Simulation summary

| crystal | space group | case | measured | method | remark | result |
|---|---|---|---|---|---|---|
| cubic elpasolite MnKCs2F6 | - | - | - | PBE0 | - | calculated direct gap Eg^dir 4.51 eV |
| zinc blende ZnSe | - | - | band gap 2.67 eV (zincblende) | PBE0 | - | calculated direct gap Eg^dir 2.97 eV |
| Na3WO4Cl | P4/nmm | - | volume 16.83 Å³/atom (293 K, diffraction) | RPBE | - | volume 19 Å³/atom |
| Nb5Ge3 | I4/mcm | - | - | revTPSS | - | magnetic moment 0.0 μB/atom |
| Fe5Tb3O12 | Ia-3d | - | - | r2SCAN+D3 | 4f levels left out | calculated direct gap Eg^dir 1.60 eV |
| Nb4Sr5O15 | P-3c1 | geometry optimized at the r²SCAN-D4 level | - | DFT (r2SCAN) | - | high-frequency dielectric constant 4.50 |
| VCuRb2S4 | Fddd | - | a = 5.448, b = 13.31, c = 23.431 Å (X-ray diffraction, on the paper's own axes) | DFT-PBEsol | - | a-axis length 5.365 Å; length of lattice vector b 13.245 Å; cell parameter along the c axis 23.231 Å |
| monoclinic VLaO4 | - | - | - | optB88-vdW | - | E_f -3.3 eV atom⁻¹ |
| KOH | P21/c | - | volume 14.04 Å³/atom (diffraction) | revPBE+D3 | - | volume 14 Å³/atom |
| ZrCl4 | P2/c | - | - | HSE06+D3 | - | calculated bandgap energy 4.8 eV |
| Mo3Sb7 | Im-3m | - | a = 9.591 Å (Ir3Ge7 type) | revPBE+D3 | - | a-axis length 9.466 Å |
| cubic SrF2 | - | - | a = 5.794 Å (fluorite type (C1)) | revPBE | - | a-axis length 5.938 Å |